DFT results

Within HSE, monoclinic Tl2WI2Cl4 (space group C2/m) is found to have a calculated minimum direct band gap of 1.35 eV.

GeO (space group Pca21) was studied in GW (G0W0@r2SCAN), where its calculated minimum direct band gap equals 3.40 eV, its quasiparticle residue at the top of the valence band equals 0.78, its renormalisation factor Z at the conduction-band minimum equals 0.80, its calculated energy gap including spin-orbit interaction equals 3.32 eV and its calculated min. direct gap (incl. SOC) equals 3.39 eV.

Within HSE, monoclinic C13H17ClN4O4 (space group P2_1) is found to have a calculated minimum direct band gap of 4.56 eV and a calculated energy gap including spin-orbit interaction of 4.38 eV.

Within HSE, trigonal SrCd(SO4)2 (space group P-3) is found to have a calculated minimum direct band gap of 6.61 eV and a calculated energy gap including spin-orbit interaction of 6.35 eV.

Within HSE, monoclinic Ba3Ga2Te6 (space group C2/c) is found to have a calculated minimum direct band gap of 1.86 eV, a calculated energy gap including spin-orbit interaction of 1.67 eV and a calculated min. direct gap (incl. SOC) of 1.67 eV.

Within HSE, rhombohedral NdBrF2 (space group R-3m) (remark: 4f levels left out) is found to have a calculated minimum direct band gap of 6.24 eV.

Within HSE, Sr2ZrTiO6 (space group I4/m) is found to have a calculated minimum direct band gap of 4.24 eV and a calculated energy gap including spin-orbit interaction of 4.19 eV.

Within HSE, trigonal CdBrCl (space group P3m1) is found to have a calculated minimum direct band gap of 4.26 eV, a calculated energy gap including spin-orbit interaction of 4.03 eV and a calculated min. direct gap (incl. SOC) of 4.09 eV.

monoclinic Ti(SO4)2 (space group C2/m) was studied in HSE, where its calculated minimum direct band gap equals 3.96 eV and its calculated energy gap including spin-orbit interaction equals 3.92 eV.

triclinic C14H16N2OPd (space group P-1) was studied in HSE, where its calculated minimum direct band gap equals 2.94 eV and its calculated energy gap including spin-orbit interaction equals 2.88 eV.

Within HSE, triclinic C20H10Cl2N2O2 (space group P-1) is found to have a calculated minimum direct band gap of 1.94 eV and a calculated energy gap including spin-orbit interaction of 1.91 eV.

tetragonal Hf3Pt4Sb4 (space group I-42m) was studied in HSE, where its calculated minimum direct band gap equals 1.93 eV, its calculated energy gap including spin-orbit interaction equals 1.14 eV and its calculated min. direct gap (incl. SOC) equals 1.79 eV.

Within HSE, Cs3Cd2Cl4F3 (space group Imm2) is found to have a calculated minimum direct band gap of 5.06 eV and a calculated energy gap including spin-orbit interaction of 4.70 eV.

monoclinic KYBeF6 (space group P2_1/m) was studied in HSE, where its calculated minimum direct band gap equals 9.98 eV and its calculated energy gap including spin-orbit interaction equals 9.84 eV.

Within GW (G0W0@r2SCAN), trigonal SrRuTeO6 (space group P312) is found to have a calculated minimum direct band gap of 1.41 eV, a quasiparticle residue at the top of the valence band of 0.68 and a renormalisation factor Z at the conduction-band minimum of 0.70.

monoclinic K3CrBr6 (space group P2_1/c) was studied in HSE, where its calculated minimum direct band gap equals 3.38 eV.

monoclinic Ba2P6O17 (space group P2_1/c) was studied in HSE, where its calculated minimum direct band gap equals 7.12 eV and its calculated energy gap including spin-orbit interaction equals 7.07 eV.

CsSr2PaS5 (space group Immm) was studied in HSE, where its calculated minimum direct band gap equals 2.55 eV, its calculated energy gap including spin-orbit interaction equals 2.40 eV and its calculated min. direct gap (incl. SOC) equals 2.40 eV.

Within HSE, scheelite-type TbCrO4 (remark: 4f levels left out) is found to have a calculated minimum direct band gap of 2.60 eV.

Within HSE, monoclinic KTlPb2Cl8 (space group P2/m) is found to have a calculated minimum direct band gap of 2.46 eV, a calculated energy gap including spin-orbit interaction of 2.26 eV and a calculated min. direct gap (incl. SOC) of 2.40 eV.

Within HSE, CuAuAl2Te4 (space group I-4) is found to have a calculated minimum direct band gap of 1.80 eV, a calculated energy gap including spin-orbit interaction of 1.58 eV and a calculated min. direct gap (incl. SOC) of 1.58 eV.

Within HSE, monoclinic K2CrPuS4 (space group P2/m) is found to have a calculated minimum direct band gap of 0.94 eV.

monoclinic Tl2Mn3O8 (space group C2/m) was studied in HSE, where its calculated minimum direct band gap equals 0.82 eV.

Within GW (G0W0@r2SCAN), KV(SO4)2 (space group C2/m) is found to have a calculated minimum direct band gap of 3.19 eV, a calculated energy gap including spin-orbit interaction of 3.20 eV, a quasiparticle residue at the top of the valence band of 0.73 and a renormalisation factor Z at the conduction-band minimum of 0.70.

C8N4S3 (space group P21/c) was studied in HSE, where its calculated minimum direct band gap equals 2.34 eV and its calculated energy gap including spin-orbit interaction equals 2.34 eV.

rhombohedral LaOF was studied in HSE, where its calculated minimum direct band gap equals 5.85 eV and its calculated energy gap including spin-orbit interaction equals 5.85 eV.

Ba2AlIr3O12 (space group R-3m) was studied in HSE, where its calculated minimum direct band gap equals 0.89 eV.

monoclinic Na3DyI6 (space group C2) was studied in HSE (remark: 4f levels left out), where its calculated minimum direct band gap equals 4.37 eV, its calculated energy gap including spin-orbit interaction equals 3.96 eV and its calculated min. direct gap (incl. SOC) equals 4.19 eV.

monoclinic SiO2 (space group C2/m) was studied in HSE, where its calculated minimum direct band gap equals 7.58 eV and its calculated energy gap including spin-orbit interaction equals 7.52 eV. When SiO2 (P42/mnm) is measured, the optical gap is 8.75 eV (single crystal, 290 K, optical absorption threshold). When SiO2 (quartz, P3121) is measured, the band gap is 9.0 eV (approximate).

Within r²SCAN, rhombohedral K2ZnSnF6 (space group R-3) is found to have a calculated minimum direct band gap of 4.08 eV and a calculated energy gap including spin-orbit interaction of 3.45 eV.

Within HSE, NaTeO2Br (space group P21/m) is found to have a calculated minimum direct band gap of 3.82 eV, a calculated energy gap including spin-orbit interaction of 3.22 eV and a calculated min. direct gap (incl. SOC) of 3.71 eV.

monoclinic RbPuBrCl3 (space group C2/m) was studied in HSE, where its calculated minimum direct band gap equals 3.30 eV.